Simulation summary

Formula  Symmetry  Method  Rigidity modulus [GPa]  E-modulus [GPa]  observed
ScNbGe2 (scandium niobium germanide)  Pmn2_1  r2SCAN+rVV10  79  198  -
La4Pd2ThTe8 (lanthanum palladium thorium telluride)  P2  r2SCAN+rVV10  23  61  -
BaSc2O4 (barium scandium oxide)  C2/c  r2SCAN  66  169  -
Ta3VOs4Ir4Zn4  P-43m  r2SCAN  133  345  -
Ni3ZnGaAl intermetallic  Amm2  r2SCAN  53  144  -
KGe4Nb16Te16  P4/m  r2SCAN+rVV10  12  32  -
La2BC  C2/m  r2SCAN  18  48  -
Pt2TiO6 (platinum titanium oxide)  P4_2/mnm  r2SCAN  84  228  -
AlSbO4  P2/c  r2SCAN  130  327  -
VSb2 (vanadium antimonide)  I4/mcm  r2SCAN  36  91  -
BiPtI (bismuth platinum iodide)  P4/nmm  r2SCAN+rVV10  19  49  -
BeHfO3 (beryllium hafnium oxide)  Pnma  r2SCAN  120  301  -
InZr2N3 (indium zirconium nitride)  P-3m1  r2SCAN  51  136  -
LiRhZn2  Fm-3m  r2SCAN  40  107  -
Nd2Si2O7  P41212  r2SCAN  50  133  Nd2Si2O7 (type A, P41): Young's modulus 153 GPa (ceramic, 300 K, nanoindentation)
Pa2CuAu3  Pmm2  r2SCAN  23  63  -
LaCo8NiSi4 (lanthanum cobalt nickel silicide)  I4/mcm  r2SCAN  76  202  -
PrPtSi (praseodymium platinum silicide)  I4_1md  r2SCAN  43  114  -
Sr4Sn5As6 (strontium tin arsenide)  P3m1  r2SCAN+rVV10  21  55  -
Hf4TaGe3 (hafnium tantalum germanide)  I4/mcm  PBEsol  65  171  -
ZrCoBi2 intermetallic  P3m1  r2SCAN  43  111  -
Nb6CuTe (niobium copper telluride)  Pm-3  r2SCAN  57  155  -
Bi8S3 (bismuth sulfide)  R-3m  r2SCAN+rVV10  19  48  -
TiIr7  Fm-3m  r2SCAN  225  555  -